Simulation summary

Task: estimate the rigid-ion Morse (force field) result for orthorhombic ordered Sn$_{0.5}$Ge$_{0.5}$O$_{2}$ (Pmn2$_{1}$, No. 31) (uniaxial [100] strain of +1%).
Answer: energy relative to the unstrained structure 1.170 meV atom⁻¹ and uniaxial stress (tension positive) 3.499 GPa

Task: estimate the DFT (PBE) result for rhombohedral Fe$_{3}$In$_{2}$ (R-3m, No. 166) (biaxially strained by +1% in the (0001) plane).
Answer: mean density of states in a window of roughly ±0.2 eV centred on E$_{F}$ 0.829 states/eV per atom, spin polarisation near the Fermi level -47.03 % and highest spin moment of any atom 2.080 Bohr magnetons

Task: estimate the DFT (PBEsol) result for tetragonal N$_{5}$Nb$_{4}$V (I4/mmm, No. 139).
Answer: mean density of states in a window of roughly ±0.2 eV centred on E$_{F}$ 0.547 states/eV per atom, spin polarisation near the Fermi level 17.98 % and highest spin moment of any atom 1.198 Bohr magnetons

Q: What does optB88-vdW give for trigonal Ga$_{5}$GeSn$_{2}$ (P3m1, No. 156) (remark: doubtful: it includes the strain energy of another functional's geometry)?
A: The E$_{f}$ is 0.12 eV per atom.

Task: estimate the DFT (PBE) result for orthorhombic Ba$_{2}$O$_{6}$TiZr (Amm2, No. 38).
Answer: volume per atom 14.1 Å³ per atom

Q: What does DFT (PBEsol) give for trigonal AsIn$_{3}$P$_{2}$ (P3m1, No. 156) (ε$_{biax}$ = +1.5% in the (0001) plane, all other strains zero)?
A: The computed bandgap energy is 0.18 eV.

Q: What does DFT (PBE) give for orthorhombic HfO$_{4}$V (Cmmm, No. 65)?
A: The volume per atom is 11.4 Å³ per atom.

Q: What does PET-OMat-S (machine-learned potential) give for HfTi2 (C2/m) (-2.4% uniaxial strain along [001])?
A: The volume per atom is 18.9 Å³ per atom.

Task: estimate the DFT (r2SCAN) result for cubic HgSr (Pm-3m, No. 221) (remark: without LO-TO splitting).
Answer: highest optical phonon frequency at Γ 88 cm⁻¹

Task: estimate the MACE-MPA-0 (machine-learned potential) result for orthorhombic Hf$_{2}$N$_{5}$Ti$_{2}$Zr (Imm2, No. 44) (biaxially strained by +0.8% in the (100) plane).
Answer: energy relative to the unstrained structure 2.026 meV atom⁻¹ and average in-plane normal stress (+ tensile, − compressive) 3.625 GPa

Q: What does DFT (PBEsol) give for Ti4HgPbC2 (P-6m2) (-0.5% biaxial strain in the (11-20) plane)?
A: The ε$_{⊥}$ (normal to the (11-20) plane) is 0.266 %.

Task: estimate the TPSS result for Ag2MnSn (Fm-3m).
Answer: E$_{f}$ 0.11 eV per atom

Q: What does GW (G0W0@LDA) give for cubic Li$_{3}$Sb (lithium antimonide) (Fm-3m, No. 225) (lattice parameters set to Li$_{3}$Bi values)?
A: The computed E$_{g}$ (direct) is 2.648 eV.
When Li3Sb (Fm-3m) is measured, the smallest direct gap is 3.1 eV (film, optical).

Task: estimate the DFT-LDA result for trigonal Ga$_{6}$In$_{2}$S$_{3}$Se$_{5}$ (P3m1, No. 156).
Answer: effective mass of electrons 0.11 m₀

Q: What does DFT-LDA give for Ga3P2As (P3m1)?
A: The E$_{f}$ is -0.39 eV per atom.

Q: What does DFT (r2SCAN) give for rhombohedral AsBrNaY (R3m, No. 160) (pressure: 8 GPa)?
A: The volume per atom is 22.9 Å³ per atom.